Computed values

zinc blende BP (#216), (001) in-plane biaxial strain of +3%, no out-of-plane cell relaxation by B3LYP → theoretical E_gap 2.31 eV; vs experiment: unstrained BP (F-43m): band gap = 2.0 eV (300 K)
MoMgO₄ (#141) by HSE → theoretical E_gap 5.11 eV; vs experiment: MoMgO4 (C2/m): band gap = 4.97 eV (single crystal, optical absorption edge)
NbSi (#65) by GGA-PBEsol → theoretical E_gap 0.00 eV
HfZrSn2O8 (Pmmm) by LDA → theoretical E_gap 1.66 eV
Ga₂NP (#115), -3.6% uniaxial deformation along [100] by LDA (VWN) → theoretical E_gap 0.00 eV
PtSnMoS6 (P3m1) by rev-vdW-DF2 → theoretical E_gap 0.00 eV
BiSb3Se4Te2, sheet by HSE06@PBE → theoretical E_gap 1.33 eV
ordered Mg₀.₅Zn₀.₅O (#156), (0001)-plane biaxial strain: +2% by GGA-PBE → theoretical E_gap 1.69 eV; vs experiment: Mg0.5Zn0.5O (alloy, P63mc): band gap = 4.5 eV (film)
Bi₂Mg₂Ca (#164) by GGA-PBE → theoretical E_gap 0.57 eV
ordered Mg₀.₈Zn₀.₂Se (#87) by HSE06@PBE → theoretical E_gap 1.78 eV
cubic ZnTe by GW (G₀W₀@PBE) → theoretical E_gap 2.24 eV; vs experiment: band gap = 2.26 eV (bulk)
LaBiAl2O6 (P42/mcm), +1% uniaxial strain along [100] by GGA-PBEsol → theoretical E_gap 2.83 eV